Calculated properties

Sr₃NiTaO₇ (Cmcm) by r2SCAN+U (remark: the magnetic order is undecided) → largest atomic magnetic moment 1.09 Bohr magnetons, magnetization 0.00 T, ferromagnetic stabilization energy relative to the lowest competing magnetic order 0.0 meV per magnetic atom
MnGe (P6/mmm) by DFT (r2SCAN) → largest atomic magnetic moment 3.32 Bohr magnetons, magnetization 1.12 T [experiment: MnGe (B20 cubic, P213): ordered moment 1.83 μB (for Mn, 10 K, neutron powder diffraction); MnGe (cubic B20 (FeSi type), P213): saturation moment per atom 1 μB (ceramic, high-field magnetisation)]
NiMnF4 (P21212) by r2SCAN+U → largest atomic magnetic moment 4.24 Bohr magnetons, magnetization 0.00 T, ferromagnetic stabilization energy relative to the lowest competing magnetic order -23 meV per magnetic atom
BaFe₂O₂S₂ (C2/m) by DFT (r2SCAN) → largest atomic magnetic moment 3.25 Bohr magnetons, magnetization 0.00 T, ferromagnetic stabilization energy relative to the lowest competing magnetic order -494 meV per magnetic atom
AcMnO₃ (Imma) by DFT (r2SCAN) → largest atomic magnetic moment 3.40 Bohr magnetons, magnetization 0.75 T, magnitude of the spin polarization at the Fermi level 100 %, ferromagnetic stabilization energy relative to the lowest competing magnetic order 30.1 meV per magnetic atom
Mn₇SiO₁₂ (P4₂/nmc) by r2SCAN+U → largest atomic magnetic moment 4.35 Bohr magnetons, magnetization 1.61 T, ferromagnetic stabilization energy relative to the lowest competing magnetic order 19 meV per magnetic atom
NiAs-type CrTe by DFT (r2SCAN) → largest atomic magnetic moment 3.86 Bohr magnetons, magnetization 0.98 T, magnitude of the spin polarization at the Fermi level 100 %, ferromagnetic stabilization energy relative to the lowest competing magnetic order 87.9 meV per magnetic atom [experiment: ordered moment 2.45 μB (NiAs type, for Cr), saturation magnetisation 0.31 T (NiAs type, 293 K)]
Li2Cu3AlO6 (C2/m) by DFT (r2SCAN) → largest atomic magnetic moment 0.64 Bohr magnetons, magnetization 0.00 T, ferromagnetic stabilization energy relative to the lowest competing magnetic order -11.3 meV per magnetic atom
YMnGa (P-62m) by DFT (PBE) → largest atomic magnetic moment 3.42 Bohr magnetons, magnetization 0.00 T, magnitude of the spin polarization at the Fermi level 0.0 %, ferromagnetic stabilization energy relative to the lowest competing magnetic order -141 meV per magnetic atom
RbO₃ (P2₁) by DFT (r2SCAN) → largest atomic magnetic moment 0.29 Bohr magnetons, magnetization 0.00 T, ferromagnetic stabilization energy relative to the lowest competing magnetic order -1 meV per magnetic atom
FeCoB₄ (P2₁/m) by DFT (PBE) → largest atomic magnetic moment 0.28 Bohr magnetons, magnetization 0.16 T, magnitude of the spin polarization at the Fermi level 24 %, ferromagnetic stabilization energy relative to the lowest competing magnetic order 2 meV per magnetic atom
UCu₂Si₂ (I4/mmm) by DFT (r2SCAN) → largest atomic magnetic moment 2.35 Bohr magnetons, magnetization 0.00 T, magnitude of the spin polarization at the Fermi level 0.0 %, ferromagnetic stabilization energy relative to the lowest competing magnetic order -4 meV per magnetic atom [experiment: ordered moment 2 μB (for U, neutron powder diffraction), net moment 0.35 μB/atom (at 2 K, by magnetisation measurements, on a single crystal)]
Cs₄Fe₂O₅ (C2) by r2SCAN+rVV10 → largest atomic magnetic moment 3.48 Bohr magnetons, magnetization 0.00 T, ferromagnetic stabilization energy relative to the lowest competing magnetic order -314 meV per magnetic atom
VW₂O₆ (P4₂/mnm) by r2SCAN+U → largest atomic magnetic moment 1.61 Bohr magnetons, magnetization 0.58 T, ferromagnetic stabilization energy relative to the lowest competing magnetic order 8.7 meV per magnetic atom
Cr3O8 (P-1) by DFT (r2SCAN) → largest atomic magnetic moment 1.55 Bohr magnetons, magnetization 0.00 T, ferromagnetic stabilization energy relative to the lowest competing magnetic order -8 meV per magnetic atom
Sr₄Mn₄O₁₁ (Amm2) by r2SCAN+U → largest atomic magnetic moment 3.09 Bohr magnetons, magnetization 0.00 T, ferromagnetic stabilization energy relative to the lowest competing magnetic order -77 meV per magnetic atom